First-principles data

formula & symmetry & functional & atomic volume [A^3/atom] & observed \\
\hline
Zn$_{2}$STe & R3m & PBEsol & 23.3 & - \\
CdHgZn$_{2}$S$_{4}$ & Pm & Stillinger-Weber (force field) & 22.2 & - \\
TlBiSSe & C2/m & SevenNet-l3i5 (machine-learned potential) & 29.2 & - \\
CuSnO2 & P4mm & LDA & 13.7 & - \\
bcc Fe & - & PBEsol & 10.8 & volume 11.84 Å³/atom (diffraction) \\
rock salt RbH & - & PBE & 26.2 & volume 27.35 Å³/atom (298 K, diffraction) \\
BiSbSe3 & R3m & r2SCAN+D3(BJ) & 28.0 & - \\
SrBiS$_{2}$F & P4/nmm & r2SCAN+D3(BJ) & 22.6 & volume 22.98 Å³/atom (300 K, diffraction) \\
rock-salt TiN & Fm-3m & MEAM (force field) & 9.5 & volume 9.51 Å³/atom (diffraction) \\
hcp Mn & P6$_{3}$/mmc & PET-OMAD-S (machine-learned potential) & 10.3 & Mn (I-43m): volume 12.21 Å³/atom (298 K, diffraction) \\
Ru$_{2}$Pt & Immm & PBE & 14.4 & - \\
B1 SnC & - & PBEsol & 13.3 & - \\
KRbAgAlF6 & F-43m & LDA & 14.1 & - \\
YScIn$_{2}$AlN$_{5}$ & Imm2 & SevenNet-l3i5 (machine-learned potential) & 12.4 & - \\
alpha-NaFeO2-type SrHfN$_{2}$ & R-3m & LDA & 13.7 & - \\
ZrHf2O6 & C222 & PBEsol & 24.8 & - \\
C & Fd-3m & rSCAN & 5.6 & volume 5.67 Å³/atom (diffraction) \\
HfTi$_{2}$Ta$_{2}$NbN$_{6}$ & Pmm2 & r²SCAN & 10.5 & - \\
rock salt SnSe & - & r²SCAN & 27.2 & volume 27.27 Å³/atom (diffraction) \\
Li3In & Fm-3m & PBE & 18.3 & - \\
BaSi & Cmcm & PBE & 31.9 & volume 30.97 Å³/atom (diffraction) \\
Cd$_{3}$HgSe$_{4}$ & Pc & Stillinger-Weber (force field) & 27.8 & - \\
RbKCl$_{2}$ & P4/mmm & MACE-MPA-0 (machine-learned potential) & 35.1 & - \\
CsO & Immm & PBEsol & 25.4 & volume 26.11 Å³/atom (diffraction) \\
Ce$_{2}$RuFeSi$_{2}$ & P-4m2 & PBEsol & 18.3 & - \\
3C-GaP & - & PET-MAD-S 1.6 (machine-learned potential) & 20.2 & volume 20.24 Å³/atom (diffraction) \\
Al$_{5}$InP$_{6}$ & Cm & PET-OMAD-S+D3(BJ) (machine-learned potential) & 20.7 & - \\
V$_{2}$CSi & R-3m & PBEsol & 11.3 & - \\
IrPdGe2 & Pmc21 & PBEsol & 15.6 & - \\
MgO & Fm-3m & PBE & 9.6 & volume 9.34 Å³/atom (300 K, diffraction) \\
β-GaS & - & PET-OMat-S+D3(BJ) (machine-learned potential) & 21.5 & volume 21.57 Å³/atom (diffraction) \\
ScInNb$_{2}$S$_{4}$Se$_{4}$ & Cm & r2SCAN+rVV10 & 23.1 & - \\